Simulation summary

At the SOGGA11 level, scandium sesquioxide (C2/m) (shear strain of +3.6% between the [001] and [010] directions) shows a hole conductivity effective mass (directional harmonic mean) of 2.734 m_e.
In experiments on C6H4BrNO3 (P21/c) at ambient pressure, the volume is 12.58 Å³/atom (293 K, diffraction). At the r2SCAN+D3(BJ) level, C6H4BrNO3 (P21/c) (at p = 2 GPa) shows an atomic volume of 10 Å³ per atom.
At the PBEsol level, AsCl4Rb (C2) shows an average distance from the Cl site to its first coordination shell of 2.339 Å.
At the PBEsol+SOC level, PuSi (Pnma) shows a mean density of states in a window of roughly ±0.4 eV centred on EF of 2.527 states/eV per atom, a highest spin moment of any atom of 4.769 μ_B and a largest single-atom μ_orb (magnitude) of 2.443 μ_B.
At the HSE06 level, InGa4AlP6 (Pmm2) shows a calculated electronic band gap of 2.2 eV.
At the r2SCAN level, Pd6TaZn (P4/mmm) (at p = 6 GPa) shows an a of 3.885 Å, a lattice constant c of 7.662 Å, a density ρ of 12.71 g/cm³, a ⟨dNN⟩ of 2.723 Å, a shortest bond length from Zn to its first coordination sphere of 2.737 Å and a maximum distance from Zn to its first-shell neighbors of 2.747 Å.
According to MACE-MPA-0 (machine-learned potential), GaNb4O8 (F-43m) has a modulus of rigidity (Hill average) of 58.31 GPa, a Young's modulus (Voigt–Reuss–Hill average) of 156.9 GPa, a single-crystal elastic constant C11 of 250.1 GPa, a single-crystal elastic constant C12 of 128.7 GPa, a single-crystal elastic constant C44 of 56.75 GPa and a Poisson's ratio (Voigt–Reuss–Hill average) of 0.345.
According to MACE-MPA-0 (machine-learned potential), Au6MnTi (P4/mmm) (remark: without LO-TO splitting) has a maximum zone-center phonon frequency (no LO-TO splitting) of 173 cm⁻¹.